RPBE+D3 gives CeZn5 in P6/mmm (+2.4% biaxial strain in (11-20), no Poisson relaxation) a largest spin moment on one atom of 0.759 μB.
Measurements on unstrained NiPS3 (monoclinic layered honeycomb, C2/m) find an ordered moment of 1.05 μB (for Ni, quoted from earlier experiment). DFT (LDA) predicts that nickel phosphorus trisulfide in C2/m (uniaxial [100] strain of +1%) has a largest spin moment on one atom of 0.895 μB.
DFT-PBE gives Fe4GeNb9 in I4/mcm a largest spin moment on one atom of 1.620 μB.
hybrid DFT (HSE06) gives a sheet of nickel bromide a largest spin moment on one atom of 1.568 μB.
Experimentally, Pb2FeTaO6 (alloy, R3m) has an ordered moment of 3.08 μB (for Fe, 10 K, neutron powder diffraction). hybrid DFT (HSE06) predicts that Pb2FeTaO6 in Fm-3m (spins alternating (111) planes) has a largest spin moment on one atom of 4.073 μB.
Experimentally, LaCrO3 (Pnma) has an ordered moment of 2.8 μB (powder, for Cr, neutron diffraction). DFT-PBEsol predicts that LaCrO3 in R-3c has a largest spin moment on one atom of 2.486 μB.
DFT-PBE predicts that vanadium disulfide in Pa-3 has a largest spin moment on one atom of 2.967 μB.
DFT-PBE gives B2MnNi4Si in I4/mcm a largest spin moment on one atom of 2.210 μB.